First-principles data

[EAM (force field)] orthorhombic ZrTaMo [Cmme], (2,2) superlattice (remark: doubtful: it relaxed to a cell whose proportions differ from the given one's by over 8%): G_Hill = 62.67 GPa, E_Hill = 167.9 GPa, Poisson's ratio from the Hill-averaged bulk and shear moduli = 0.340, vL (polycrystal) = 4.859 km/s, polycrystalline transverse sound velocity = 2.394 km/s, ΘD (elastic) = 301.9 K
[PET-OMAD-S (machine-learned potential)] tetragonal Cs2CdPbBr6 [P4/mmm], (1,1) superlattice: G_Hill = 9.19 GPa, E_Hill = 24.33 GPa, Poisson's ratio from the Hill-averaged bulk and shear moduli = 0.323, vL (polycrystal) = 2.708 km/s, polycrystalline transverse sound velocity = 1.384 km/s, ΘD (elastic) = 138.7 K
[SevenNet-0 (machine-learned potential)] monoclinic ordered ZrSSe0.25Te0.75 [Cm]: G_Hill = 11.55 GPa, E_Hill = 30.06 GPa, highest Γ-point phonon frequency of the simulation cell = 288.0 cm^-1, Poisson's ratio from the Hill-averaged bulk and shear moduli = 0.302, vL (polycrystal) = 2.894 km/s, polycrystalline transverse sound velocity = 1.542 km/s
[rigid-ion Morse (force field)] rutile SnO2 [P42/mnm]: G_Hill = 116.7 GPa, E_Hill = 296.1 GPa, elastic stiffness constant C11 = 302.2 GPa, elastic stiffness constant C12 = 188.1 GPa, elastic stiffness constant C13 = 131.4 GPa, elastic stiffness constant C33 = 421.6 GPa [experimental value: shear modulus 101.8 GPa (single crystal, average of measured elastic constants), Young's modulus 236 GPa (298 K), C11 261.7 GPa (single crystal), C12 177.2 GPa (cassiterite (rutile structure), 298 K), C13 155.5 GPa (single crystal), C33 449.6 GPa (cassiterite (rutile structure), 298 K)]